{"formula": "Mo9Se11", "sg": "P63/m", "xc": "HSE06", "theoretical band gap [eV]": 0.00}
{"formula": "Nb3Ni5Sb5", "sg": "C2", "xc": "HSE06", "theoretical band gap [eV]": 0.71}
{"formula": "Ba2InAlO5 (barium indium aluminum oxide)", "sg": "P6_3/mmc, #194", "xc": "GW (G₀W₀@r2SCAN)", "theoretical band gap [eV]": 3.94}
{"formula": "K2NiCl6 (potassium nickel chloride)", "sg": "Fm-3m, #225", "xc": "HSE06", "theoretical band gap [eV]": 1.51}
{"formula": "Rb2AgSrCl5", "sg": "Cmc21", "xc": "HSE06", "theoretical band gap [eV]": 4.60}
{"formula": "NH4NaPO3F·H2O", "sg": "Pc", "xc": "HSE06", "theoretical band gap [eV]": 6.91}
{"formula": "K2AgCaF6 (potassium silver calcium fluoride)", "sg": "P4/mmm, #123", "xc": "HSE06", "theoretical band gap [eV]": 0.00}
{"formula": "C10H19N2O5P", "sg": "P-1", "xc": "HSE06", "theoretical band gap [eV]": 6.79}
{"formula": "rhombohedral Bi2Se3", "sg": "R-3m", "expt.": "band gap = 0.2 eV (trigonal layered, optical measurement)", "xc": "GW (G₀W₀@r2SCAN)", "theoretical band gap [eV]": 0.85}
{"formula": "CsTl5Br6 (cesium thallium bromide)", "sg": "C2/m, #12", "xc": "HSE06", "theoretical band gap [eV]": 3.31}
{"formula": "BaU2Te5 (barium uranium telluride)", "sg": "I4/mcm, #140", "xc": "r2SCAN+rVV10", "theoretical band gap [eV]": 0.19}
{"formula": "NaFeCl14 (sodium iron chloride)", "sg": "P1, #1", "xc": "HSE06", "theoretical band gap [eV]": 1.61}
{"formula": "BaGdCuSe2S", "sg": "Cmcm, #63", "xc": "HSE06", "theoretical band gap [eV]": 1.81}
{"formula": "Tl2PaSb2S6", "sg": "C2/m, #12", "xc": "HSE06", "theoretical band gap [eV]": 1.70}
{"formula": "DyFeGe2O7", "sg": "C2/m", "xc": "HSE06", "remark": "4f levels left out", "theoretical band gap [eV]": 4.17}
{"formula": "Zr-Ti compound Zr4Ti3", "sg": "P6_3/m, #176", "xc": "r2SCAN", "theoretical band gap [eV]": 0.00}
{"formula": "Zr4SiAs", "sg": "P4/mcc, #124", "xc": "r2SCAN", "theoretical band gap [eV]": 0.00}
{"formula": "Sr2Co2O5 (strontium cobalt oxide)", "sg": "Cm, #8", "xc": "HSE06", "theoretical band gap [eV]": 3.42}
{"formula": "K2SrNb6Cl18 (potassium strontium niobium chloride)", "sg": "R-3, #148", "xc": "HSE06", "theoretical band gap [eV]": 1.56}
{"formula": "CaScIO6", "sg": "P-31c, #163", "xc": "r2SCAN", "theoretical band gap [eV]": 3.54}
{"formula": "C26H28O2S4", "sg": "P-1, #2", "xc": "HSE06", "theoretical band gap [eV]": 0.91}
{"formula": "Rb4Pm3TmS8 (rubidium promethium thulium sulfide)", "sg": "R-3m, #166", "xc": "HSE06", "remark": "4f levels left out", "theoretical band gap [eV]": 3.10}
{"formula": "SrCr6Ge6 (strontium chromium germanide)", "sg": "Amm2, #38", "xc": "r2SCAN", "theoretical band gap [eV]": 0.00}
{"formula": "Cs2W3O9(TeO3)", "sg": "P6_3, #173", "xc": "HSE06", "theoretical band gap [eV]": 4.09}